Relaxed structures from a DFT study of Ag on W's site in WS2 (P63/mmc)

They can include metastable forms and reference structures, such as a clean host or a free molecule. Learned potentials proposed many of the starting structures, and made any amorphous part.

A periodic cell (AgS36W17, net moment 3 μB), relaxed in DD-RSH-CAM:
54
Lattice="9.5115 0 0 4.7557 8.2372 0 0 0 12.4942" pbc="T T T"
S 1.731 0.825 1.511
S 7.787 0.842 1.497
S 4.757 0.903 1.548
S 9.5 3.824 1.52
S 7.946 6.42 1.532
S 11.085 6.415 1.545
S 3.155 3.657 1.576
S 6.355 3.661 1.572
S 4.757 6.419 1.57
Ag 9.456 1.692 3.097
W 3.199 1.798 3.111
W 6.3 1.811 3.109
W 4.754 4.577 3.11
W 7.939 4.642 3.111
W 11.071 4.62 3.112
W 6.401 7.289 3.109
W 9.511 7.32 3.11
W 12.637 7.295 3.107
S 3.157 3.657 4.645
S 6.355 3.659 4.647
S 4.757 6.42 4.647
S 1.73 0.824 4.708
S 7.796 0.847 4.711
S 4.759 0.903 4.672
S 9.501 3.825 4.703
S 7.946 6.421 4.688
S 11.088 6.418 4.674
S 3.172 1.832 7.807
S 6.341 1.832 7.807
S 9.513 1.832 7.804
S 4.756 4.578 7.805
S 7.926 4.578 7.806
S 11.097 4.578 7.805
S 6.342 7.323 7.807
S 9.512 7.324 7.806
S 12.683 7.323 7.806
W 1.591 0.921 9.357
W 4.761 0.922 9.357
W 7.933 0.922 9.356
W 3.176 3.667 9.356
W 6.346 3.668 9.356
W 9.517 3.667 9.355
W 4.761 6.412 9.356
W 7.931 6.412 9.356
W 11.102 6.412 9.355
S 3.171 1.833 10.907
S 6.342 1.832 10.906
S 9.513 1.833 10.908
S 4.756 4.577 10.907
S 7.927 4.578 10.905
S 11.098 4.578 10.906
S 6.342 7.323 10.906
S 9.513 7.323 10.906
S 12.682 7.323 10.905

A periodic cell (AgS36W17, charge -1), relaxed in DD-RSH-CAM with forces of up to 0.14 eV/Å left:
54
Lattice="9.5115 0 0 4.7557 8.2372 0 0 0 12.4942" pbc="T T T"
S 1.825 0.727 1.439
S 9.47 3.966 1.441
S 7.944 6.418 1.527
S 4.808 0.908 1.577
S 7.897 0.896 1.631
S 3.122 3.634 1.585
S 6.334 3.64 1.607
S 4.734 6.405 1.606
S 11.115 6.458 1.577
Ag 9.724 1.956 2.872
W 3.179 1.736 3.094
W 4.722 4.552 3.132
W 11.018 4.631 3.095
W 7.874 4.674 3.13
W 6.398 7.222 3.129
W 9.505 7.319 3.128
W 6.314 1.805 3.169
W 12.65 7.304 3.171
S 3.091 3.614 4.625
S 1.714 0.781 4.703
S 4.735 0.904 4.684
S 7.828 0.853 4.744
S 6.33 3.66 4.679
S 9.465 3.847 4.708
S 4.751 6.391 4.679
S 7.944 6.418 4.727
S 11.075 6.396 4.685
S 3.166 1.827 7.798
S 6.337 1.826 7.796
S 9.509 1.828 7.797
S 4.749 4.571 7.798
S 7.922 4.572 7.798
S 11.092 4.573 7.797
S 6.336 7.32 7.799
S 9.509 7.322 7.798
S 12.678 7.321 7.795
W 4.757 0.918 9.35
W 7.928 0.917 9.348
W 3.17 3.661 9.35
W 6.34 3.661 9.348
W 9.512 3.663 9.35
W 4.755 6.407 9.348
W 7.926 6.407 9.347
W 11.099 6.408 9.348
W 1.587 0.916 9.351
S 3.168 1.827 10.902
S 6.339 1.826 10.901
S 9.507 1.828 10.903
S 4.751 4.572 10.9
S 7.919 4.574 10.896
S 11.094 4.575 10.9
S 6.336 7.315 10.898
S 9.509 7.318 10.899
S 12.678 7.32 10.9

A periodic cell (AgS36W17, charge -2, net moment 1 μB), relaxed in DD-RSH-CAM with forces of up to 0.12 eV/Å left:
54
Lattice="9.5115 0 0 4.7557 8.2372 0 0 0 12.4942" pbc="T T T"
S 1.733 0.772 1.497
S 7.853 0.862 1.543
S 9.475 3.91 1.478
S 7.939 6.428 1.537
S 4.764 0.914 1.566
S 3.12 3.63 1.599
S 6.349 3.645 1.589
S 4.747 6.388 1.58
S 11.098 6.431 1.561
W 3.176 1.75 3.121
W 6.323 1.796 3.116
Ag 9.703 2.005 3.137
W 4.735 4.55 3.119
W 11.037 4.639 3.121
W 7.911 4.672 3.119
W 6.384 7.246 3.118
W 9.508 7.327 3.119
W 12.659 7.294 3.116
S 3.121 3.631 4.641
S 6.349 3.644 4.648
S 1.741 0.766 4.747
S 4.77 0.913 4.672
S 7.859 0.86 4.688
S 4.746 6.389 4.655
S 7.939 6.428 4.7
S 11.1 6.433 4.676
S 9.475 3.919 4.769
S 3.167 1.827 7.815
S 6.338 1.825 7.814
S 9.508 1.827 7.814
S 4.751 4.572 7.816
S 7.921 4.574 7.815
S 11.092 4.574 7.814
S 6.337 7.319 7.816
S 9.508 7.321 7.816
S 12.678 7.322 7.812
W 1.587 0.915 9.368
W 4.757 0.918 9.368
W 7.927 0.916 9.368
W 3.169 3.66 9.368
W 6.341 3.659 9.368
W 9.512 3.664 9.367
W 4.755 6.408 9.367
W 7.925 6.407 9.368
W 11.1 6.407 9.367
S 3.166 1.825 10.922
S 6.339 1.824 10.923
S 9.508 1.828 10.921
S 4.751 4.571 10.92
S 7.921 4.573 10.919
S 11.093 4.574 10.92
S 6.337 7.318 10.921
S 9.509 7.318 10.92
S 12.678 7.32 10.921

A periodic cell (AgS36W17, charge -3), relaxed in DD-RSH-CAM with forces of up to 0.25 eV/Å left:
54
Lattice="9.5115 0 0 4.7557 8.2372 0 0 0 12.4942" pbc="T T T"
S 1.745 0.765 1.496
S 7.845 0.86 1.546
S 9.473 3.897 1.481
S 7.954 6.429 1.544
S 4.768 0.922 1.578
S 3.145 3.649 1.596
S 6.351 3.658 1.587
S 4.757 6.418 1.597
S 11.1 6.427 1.552
W 3.186 1.786 3.125
W 6.329 1.815 3.122
Ag 9.783 1.992 3.119
W 4.749 4.57 3.124
W 11.069 4.644 3.121
W 7.925 4.67 3.118
W 6.421 7.265 3.129
W 9.519 7.315 3.123
W 12.642 7.297 3.125
S 4.772 0.92 4.67
S 7.851 0.857 4.696
S 3.143 3.651 4.65
S 6.354 3.656 4.654
S 9.472 3.878 4.745
S 4.757 6.414 4.656
S 7.959 6.42 4.702
S 11.1 6.422 4.694
S 1.761 0.757 4.772
S 3.177 1.836 7.813
S 6.352 1.832 7.812
S 9.519 1.835 7.816
S 4.764 4.581 7.816
S 7.934 4.582 7.815
S 11.102 4.58 7.812
S 6.349 7.326 7.815
S 9.52 7.328 7.816
S 12.687 7.329 7.811
W 1.601 0.921 9.369
W 4.767 0.929 9.369
W 7.935 0.922 9.37
W 3.178 3.668 9.37
W 6.355 3.666 9.37
W 9.523 3.674 9.37
W 4.767 6.418 9.37
W 7.935 6.414 9.37
W 11.113 6.41 9.37
S 3.177 1.833 10.927
S 6.351 1.831 10.929
S 9.519 1.835 10.923
S 4.764 4.58 10.924
S 7.932 4.582 10.924
S 11.104 4.58 10.927
S 6.35 7.327 10.925
S 9.521 7.326 10.924
S 12.689 7.33 10.927

A periodic cell (AgS36W17, charge -4, net moment 1 μB), relaxed in DD-RSH-CAM with forces of up to 0.19 eV/Å left:
54
Lattice="9.5115 0 0 4.7557 8.2372 0 0 0 12.4942" pbc="T T T"
S 1.752 0.777 1.488
S 9.48 3.894 1.473
S 7.957 6.432 1.547
S 4.773 0.919 1.557
S 7.854 0.875 1.55
S 3.152 3.651 1.597
S 6.355 3.663 1.587
S 4.764 6.422 1.598
S 11.107 6.433 1.552
W 3.216 1.786 3.125
W 6.309 1.813 3.12
Ag 9.783 1.985 3.121
W 4.755 4.574 3.123
W 11.081 4.647 3.12
W 7.929 4.671 3.116
W 6.421 7.271 3.13
W 9.523 7.326 3.123
W 12.647 7.297 3.128
S 3.151 3.653 4.649
S 6.361 3.662 4.649
S 4.779 0.916 4.689
S 7.856 0.869 4.697
S 4.764 6.415 4.66
S 7.962 6.424 4.699
S 11.105 6.425 4.694
S 1.766 0.77 4.777
S 9.48 3.879 4.754
S 3.184 1.839 7.812
S 6.357 1.834 7.809
S 9.526 1.84 7.814
S 4.773 4.589 7.81
S 7.936 4.586 7.814
S 11.111 4.584 7.812
S 6.351 7.327 7.813
S 9.528 7.333 7.815
S 12.694 7.335 7.806
W 1.607 0.922 9.369
W 4.773 0.933 9.371
W 7.941 0.925 9.37
W 3.19 3.674 9.37
W 6.357 3.664 9.369
W 9.528 3.679 9.371
W 4.767 6.423 9.371
W 7.939 6.419 9.37
W 11.12 6.414 9.37
S 3.183 1.839 10.929
S 6.359 1.834 10.934
S 9.527 1.839 10.925
S 4.775 4.587 10.93
S 7.934 4.584 10.924
S 11.112 4.584 10.927
S 6.353 7.33 10.928
S 9.529 7.332 10.926
S 12.694 7.336 10.931

A periodic cell (AgS36W17, charge -3), relaxed in DD-RSH-CAM with forces of up to 0.14 eV/Å left:
54
Lattice="9.5115 0 0 4.7557 8.2372 0 0 0 12.4942" pbc="T T T"
S 1.719 0.788 1.496
S 4.761 0.907 1.549
S 7.86 0.867 1.543
S 9.481 3.905 1.456
S 7.931 6.429 1.545
S 3.123 3.629 1.601
S 6.349 3.647 1.589
S 4.75 6.386 1.584
S 11.095 6.436 1.551
W 3.197 1.752 3.124
W 6.303 1.79 3.112
Ag 9.698 2.011 3.138
W 4.736 4.55 3.119
W 7.916 4.661 3.115
W 11.049 4.65 3.118
W 6.372 7.251 3.124
W 9.508 7.33 3.118
W 12.653 7.281 3.119
S 3.123 3.632 4.64
S 6.353 3.644 4.641
S 4.771 0.905 4.688
S 7.87 0.866 4.681
S 4.747 6.384 4.659
S 7.936 6.423 4.692
S 11.095 6.435 4.685
S 1.735 0.778 4.763
S 9.482 3.908 4.78
S 3.168 1.825 7.813
S 6.339 1.824 7.811
S 9.508 1.828 7.811
S 4.752 4.573 7.814
S 7.921 4.573 7.814
S 11.092 4.574 7.812
S 6.335 7.319 7.814
S 9.507 7.321 7.814
S 12.678 7.324 7.809
W 1.586 0.915 9.367
W 4.757 0.917 9.369
W 7.928 0.916 9.368
W 3.17 3.66 9.368
W 6.341 3.658 9.368
W 9.511 3.664 9.368
W 4.754 6.408 9.367
W 7.924 6.407 9.368
W 11.1 6.408 9.366
S 3.166 1.825 10.924
S 6.342 1.823 10.928
S 9.509 1.828 10.924
S 4.752 4.571 10.922
S 7.921 4.572 10.921
S 11.093 4.574 10.921
S 6.336 7.319 10.922
S 9.51 7.317 10.922
S 12.678 7.321 10.923

A periodic cell (AgS36W17, charge -1, net moment 2 μB), relaxed in DD-RSH-CAM with forces of up to 0.14 eV/Å left:
54
Lattice="9.5115 0 0 4.7557 8.2372 0 0 0 12.4942" pbc="T T T"
S 1.766 0.777 1.475
S 7.779 0.819 1.496
S 9.49 3.894 1.486
S 4.769 0.912 1.581
S 6.355 3.647 1.598
S 3.149 3.651 1.59
S 4.752 6.412 1.594
S 7.94 6.417 1.556
S 11.094 6.421 1.571
Ag 9.563 1.876 2.917
W 3.173 1.778 3.114
W 6.325 1.792 3.136
W 4.748 4.565 3.126
W 7.94 4.64 3.13
W 11.057 4.618 3.122
W 6.397 7.292 3.126
W 9.51 7.319 3.127
W 12.639 7.308 3.129
S 1.707 0.808 4.718
S 7.809 0.84 4.73
S 4.747 0.915 4.668
S 3.142 3.643 4.65
S 6.354 3.649 4.663
S 9.492 3.838 4.727
S 4.753 6.415 4.659
S 7.939 6.418 4.698
S 11.093 6.412 4.679
S 3.169 1.828 7.801
S 6.34 1.827 7.8
S 9.511 1.828 7.8
S 4.754 4.574 7.8
S 7.925 4.574 7.8
S 11.095 4.574 7.8
S 6.339 7.321 7.801
S 9.511 7.322 7.801
S 12.681 7.322 7.799
W 1.589 0.917 9.354
W 4.76 0.919 9.352
W 7.93 0.918 9.352
W 3.174 3.663 9.351
W 6.344 3.663 9.351
W 9.515 3.664 9.352
W 4.759 6.409 9.351
W 7.929 6.409 9.351
W 11.101 6.409 9.351
S 3.171 1.829 10.904
S 6.34 1.828 10.903
S 9.51 1.829 10.906
S 4.755 4.574 10.903
S 7.924 4.575 10.901
S 11.097 4.575 10.902
S 6.34 7.318 10.902
S 9.511 7.319 10.902
S 12.681 7.319 10.902

A periodic cell (AgS36W17, charge -1, net moment 4 μB), relaxed in DD-RSH-CAM with forces of up to 0.15 eV/Å left:
54
Lattice="9.5115 0 0 4.7557 8.2372 0 0 0 12.4942" pbc="T T T"
S 1.724 0.837 1.505
S 7.786 0.838 1.481
S 4.759 0.897 1.539
S 9.51 3.813 1.513
S 7.941 6.416 1.547
S 11.084 6.419 1.544
S 3.151 3.652 1.584
S 6.352 3.666 1.576
S 4.762 6.411 1.574
Ag 9.422 1.725 3.057
W 3.213 1.793 3.117
W 6.291 1.809 3.106
W 4.75 4.571 3.112
W 7.936 4.625 3.115
W 11.079 4.628 3.119
W 6.388 7.299 3.111
W 9.513 7.323 3.114
W 12.639 7.289 3.106
S 3.156 3.654 4.649
S 6.352 3.661 4.646
S 4.76 6.415 4.646
S 1.712 0.844 4.713
S 4.77 0.898 4.686
S 7.823 0.859 4.703
S 9.51 3.813 4.719
S 7.939 6.418 4.68
S 11.091 6.428 4.682
S 3.172 1.831 7.805
S 6.343 1.832 7.806
S 9.513 1.832 7.804
S 4.757 4.578 7.804
S 7.927 4.577 7.805
S 11.098 4.577 7.804
S 6.342 7.323 7.805
S 9.512 7.323 7.806
S 12.684 7.324 7.806
W 1.591 0.921 9.356
W 4.762 0.921 9.357
W 7.934 0.922 9.357
W 3.177 3.667 9.355
W 6.347 3.667 9.356
W 9.518 3.667 9.356
W 4.762 6.411 9.356
W 7.931 6.411 9.356
W 11.103 6.411 9.355
S 3.172 1.832 10.907
S 6.343 1.832 10.907
S 9.514 1.832 10.909
S 4.757 4.577 10.908
S 7.928 4.577 10.907
S 11.099 4.577 10.906
S 6.343 7.322 10.907
S 9.513 7.321 10.906
S 12.684 7.322 10.906

A periodic cell (AgS36W17, charge +1, net moment 2 μB), relaxed in DD-RSH-CAM:
54
Lattice="9.5115 0 0 4.7557 8.2372 0 0 0 12.4942" pbc="T T T"
S 1.738 0.799 1.504
S 7.85 0.87 1.537
S 9.489 3.867 1.508
S 7.95 6.425 1.521
S 4.768 0.907 1.556
S 3.125 3.635 1.591
S 6.352 3.659 1.58
S 4.756 6.4 1.571
S 11.093 6.429 1.554
W 3.183 1.76 3.122
W 6.313 1.807 3.119
W 4.74 4.56 3.117
W 11.039 4.629 3.119
W 7.917 4.669 3.122
W 6.399 7.26 3.109
W 9.513 7.328 3.117
W 12.653 7.297 3.113
Ag 9.501 1.819 3.155
S 3.127 3.639 4.647
S 1.744 0.801 4.728
S 4.771 0.906 4.68
S 7.848 0.867 4.693
S 6.351 3.66 4.658
S 9.492 3.887 4.745
S 4.757 6.403 4.656
S 7.945 6.432 4.713
S 11.096 6.433 4.679
S 3.172 1.829 7.82
S 6.34 1.829 7.819
S 9.513 1.83 7.817
S 4.754 4.575 7.819
S 7.925 4.577 7.819
S 11.096 4.576 7.818
S 6.34 7.32 7.821
S 9.51 7.324 7.819
S 12.683 7.323 7.818
W 1.59 0.92 9.369
W 4.761 0.92 9.37
W 7.933 0.921 9.368
W 3.175 3.665 9.368
W 6.345 3.665 9.368
W 9.516 3.667 9.367
W 4.76 6.411 9.369
W 7.931 6.411 9.368
W 11.102 6.412 9.367
S 3.17 1.83 10.919
S 6.343 1.83 10.919
S 9.512 1.832 10.919
S 4.754 4.575 10.918
S 7.925 4.577 10.916
S 11.096 4.578 10.916
S 6.34 7.321 10.918
S 9.512 7.32 10.917
S 12.68 7.322 10.917

A periodic cell (AgS36W17, charge -2, net moment 3 μB), relaxed in DD-RSH-CAM:
54
Lattice="9.5115 0 0 4.7557 8.2372 0 0 0 12.4942" pbc="T T T"
S 1.727 0.813 1.511
S 4.78 0.904 1.544
S 9.495 3.847 1.502
S 7.952 6.425 1.539
S 7.866 0.879 1.569
S 3.146 3.648 1.597
S 6.351 3.657 1.592
S 4.756 6.405 1.586
S 11.095 6.433 1.551
W 3.233 1.775 3.121
W 6.301 1.81 3.126
Ag 9.798 1.984 3.123
W 4.748 4.567 3.123
W 7.898 4.666 3.124
W 11.076 4.654 3.122
W 6.394 7.244 3.123
W 9.515 7.329 3.123
W 12.654 7.292 3.122
S 3.145 3.647 4.647
S 1.72 0.815 4.732
S 4.773 0.902 4.703
S 7.865 0.878 4.68
S 6.35 3.659 4.656
S 9.494 3.847 4.741
S 4.755 6.405 4.659
S 7.95 6.428 4.707
S 11.099 6.435 4.694
S 3.179 1.835 7.818
S 6.35 1.833 7.815
S 9.519 1.835 7.816
S 4.762 4.581 7.817
S 7.933 4.58 7.818
S 11.104 4.581 7.817
S 6.347 7.326 7.819
S 9.519 7.329 7.819
S 12.689 7.33 7.815
W 1.597 0.924 9.37
W 4.769 0.925 9.371
W 7.939 0.924 9.37
W 3.182 3.669 9.37
W 6.352 3.667 9.37
W 9.523 3.67 9.37
W 4.765 6.415 9.37
W 7.937 6.415 9.37
W 11.111 6.416 9.369
S 3.178 1.834 10.923
S 6.351 1.833 10.925
S 9.519 1.835 10.925
S 4.763 4.58 10.923
S 7.932 4.58 10.921
S 11.105 4.581 10.922
S 6.347 7.326 10.921
S 9.521 7.325 10.922
S 12.689 7.329 10.925

A periodic cell (AgS36W17, charge -2, net moment 1 μB), relaxed in DD-RSH-CAM with forces of up to 0.19 eV/Å left:
54
Lattice="9.5115 0 0 4.7557 8.2372 0 0 0 12.4942" pbc="T T T"
S 1.77 0.765 1.486
S 9.479 3.908 1.488
S 7.952 6.425 1.54
S 4.78 0.916 1.571
S 7.858 0.876 1.554
S 3.129 3.638 1.601
S 6.348 3.657 1.59
S 4.755 6.405 1.587
S 11.109 6.436 1.567
W 3.191 1.754 3.123
W 6.326 1.811 3.123
Ag 9.761 1.974 3.124
W 4.74 4.562 3.123
W 11.043 4.64 3.123
W 7.909 4.67 3.124
W 6.402 7.253 3.121
W 9.519 7.327 3.123
W 12.664 7.308 3.123
S 3.129 3.638 4.645
S 4.782 0.915 4.676
S 7.859 0.872 4.693
S 6.348 3.657 4.656
S 4.756 6.405 4.658
S 7.952 6.426 4.705
S 11.108 6.434 4.679
S 1.769 0.765 4.756
S 9.48 3.908 4.76
S 3.179 1.835 7.818
S 6.35 1.834 7.817
S 9.52 1.835 7.817
S 4.762 4.58 7.819
S 7.933 4.581 7.818
S 11.104 4.582 7.816
S 6.349 7.326 7.819
S 9.52 7.329 7.819
S 12.689 7.329 7.816
W 1.599 0.923 9.371
W 4.769 0.926 9.371
W 7.939 0.924 9.37
W 3.181 3.668 9.37
W 6.353 3.668 9.37
W 9.524 3.672 9.37
W 4.767 6.416 9.37
W 7.937 6.415 9.37
W 11.111 6.415 9.37
S 3.179 1.833 10.924
S 6.351 1.833 10.925
S 9.52 1.836 10.923
S 4.763 4.58 10.922
S 7.933 4.581 10.921
S 11.105 4.582 10.922
S 6.349 7.326 10.923
S 9.521 7.326 10.922
S 12.69 7.328 10.923

A periodic cell (AgS36W17, net moment 1 μB), relaxed in DD-RSH-CAM with forces of up to 0.13 eV/Å left:
54
Lattice="9.5115 0 0 4.7557 8.2372 0 0 0 12.4942" pbc="T T T"
S 1.69 0.811 1.531
S 9.498 3.936 1.489
S 7.936 6.441 1.531
S 7.907 0.839 1.575
S 4.774 0.905 1.555
S 3.112 3.615 1.601
S 6.378 3.629 1.598
S 4.758 6.336 1.563
S 11.093 6.439 1.552
W 3.173 1.725 3.117
W 6.327 1.77 3.126
W 4.745 4.52 3.122
W 7.928 4.695 3.131
W 11.052 4.652 3.128
W 6.342 7.228 3.113
W 12.691 7.239 3.117
W 9.509 7.34 3.122
Ag 9.397 2.071 3.154
S 3.116 3.611 4.644
S 1.677 0.819 4.691
S 7.9 0.837 4.672
S 4.766 0.905 4.688
S 6.372 3.63 4.655
S 4.76 6.342 4.67
S 11.099 6.448 4.693
S 7.928 6.453 4.712
S 9.5 3.964 4.787
S 3.171 1.825 7.82
S 6.343 1.824 7.82
S 9.514 1.827 7.819
S 4.756 4.569 7.82
S 7.924 4.573 7.823
S 11.1 4.573 7.821
S 6.341 7.318 7.822
S 9.512 7.32 7.821
S 12.685 7.319 7.821
W 1.591 0.916 9.372
W 4.761 0.916 9.371
W 7.934 0.916 9.371
W 3.176 3.659 9.371
W 6.346 3.659 9.371
W 9.517 3.662 9.37
W 4.762 6.405 9.371
W 7.931 6.408 9.371
W 11.104 6.408 9.37
S 3.172 1.825 10.923
S 6.343 1.824 10.923
S 9.513 1.828 10.923
S 4.756 4.568 10.922
S 7.925 4.572 10.919
S 11.099 4.573 10.92
S 6.341 7.317 10.922
S 9.514 7.319 10.921
S 12.684 7.317 10.921

A periodic cell (AgS36W17, charge -1), relaxed in DD-RSH-CAM with forces of up to 0.13 eV/Å left:
54
Lattice="9.5115 0 0 4.7557 8.2372 0 0 0 12.4942" pbc="T T T"
S 1.714 0.781 1.544
S 7.828 0.853 1.504
S 9.465 3.847 1.54
S 7.944 6.418 1.52
S 4.735 0.904 1.563
S 3.091 3.614 1.622
S 6.33 3.66 1.568
S 4.751 6.391 1.568
S 11.075 6.395 1.562
W 6.314 1.805 3.078
W 4.722 4.552 3.115
W 7.874 4.674 3.117
W 6.398 7.222 3.119
W 9.505 7.319 3.119
W 12.65 7.304 3.076
W 3.179 1.736 3.154
W 11.018 4.631 3.152
Ag 9.724 1.956 3.376
S 7.897 0.896 4.616
S 6.334 3.64 4.64
S 4.734 6.405 4.641
S 4.808 0.908 4.67
S 3.122 3.635 4.662
S 7.944 6.418 4.72
S 11.115 6.458 4.67
S 1.825 0.727 4.808
S 9.471 3.966 4.806
S 3.168 1.827 7.84
S 6.339 1.826 7.84
S 9.507 1.828 7.838
S 4.75 4.572 7.841
S 7.919 4.573 7.845
S 11.094 4.575 7.842
S 6.336 7.315 7.844
S 9.509 7.317 7.843
S 12.678 7.32 7.841
W 1.587 0.916 9.39
W 4.757 0.918 9.392
W 7.928 0.917 9.393
W 3.17 3.661 9.392
W 6.34 3.661 9.393
W 9.512 3.663 9.392
W 4.755 6.407 9.394
W 7.926 6.407 9.394
W 11.099 6.408 9.393
S 3.166 1.827 10.943
S 6.338 1.826 10.945
S 9.509 1.828 10.944
S 4.749 4.572 10.944
S 7.922 4.572 10.944
S 11.092 4.573 10.944
S 6.336 7.32 10.943
S 9.509 7.322 10.943
S 12.678 7.321 10.946
